Computed values

Calculations on PtRuSc2 (Fm-3m) with rSCAN (remark: doubtful: it includes the strain energy of another functional's geometry) yield a formation energy of -1.0 eV atom⁻¹.
Calculations on PdCo7 (P-6m2) (+0.5% (10-10) biaxial strain) with GGA-PBEsol yield a calculated energy gap of 0.0 eV.
Calculations on W5Ta4Hf (P4/mmm) with GGA-PBEsol yield a cell volume per atom of 17 Å³ per atom.
With PBEsol+D3(BJ), we obtain for HgZn3Se4 (Fmm2) (Aem2 site ordering) (remark: doubtful: it includes the strain energy of another functional's geometry) a formation energy of -0.4 eV atom⁻¹.
Calculations on PdTe2Br6 (P-1) (P = 8 GPa) with r2SCAN+D3(BJ) yield a conduction-band effective mass of 0.45 m_0.
With GGA-PBEsol, we obtain for Al2Cd2SiGeO8F2 (C2) a cell volume per atom of 11 Å³ per atom.
With PET-OMat-S+D3(BJ) (machine-learned potential), we obtain for orthorhombic SrSnO3 (Pnma) a cell volume per atom of 14 Å³ per atom. When SrSnO3 (Pnma) is measured, the volume is 13.07 Å³/atom (diffraction).
With r²SCAN, we obtain for Ge3Si2C (P3m1) (-1.5% uniaxial strain along [0001]) a near-Fermi-level density of states (DOS, window half-width ≈ 0.4 eV) of 0.103 states/eV per atom, a strain energy per atom of 3.107 meV/atom and a longitudinal stress in uniaxial tension (+) or compression (−) of -3.695 GPa.
With GGA-PBEsol, we obtain for Ag7Ge (Fm-3m) (-0.5% (001) biaxial strain) a cell volume per atom of 17 Å³ per atom.
Calculations on Ni2CdBr6 (P-31m) with optB88-vdW+U (remark: doubtful) yield a hole eff. mass (directional harmonic avg.) of 1.011 m_0.
Calculations on Sr4Ag3Ga (Pmm2) (on the lattice of Sr4Zn3Ga) with GGA-PBEsol yield a near-Fermi-level density of states (DOS, window half-width ≈ 0.2 eV) of 0.739 states/eV per atom, an isotropic shear modulus μ (Hill approximation) of 9.50 GPa, an E_Hill of 26.04 GPa, a ν_H of 0.371, a longitudinal wave velocity of the polycrystalline aggregate of 3.002 km/s and an aggregate shear-wave velocity V_S of 1.358 km/s.
Calculations on C22H12S2 (P21) ([010]–[100] shear strain: +4.5%) with r2SCAN+D3(BJ) (remark: doubtful: this method may have relaxed the cell to another structure than the given one) yield a conduction-band effective mass of 2.27 m_0.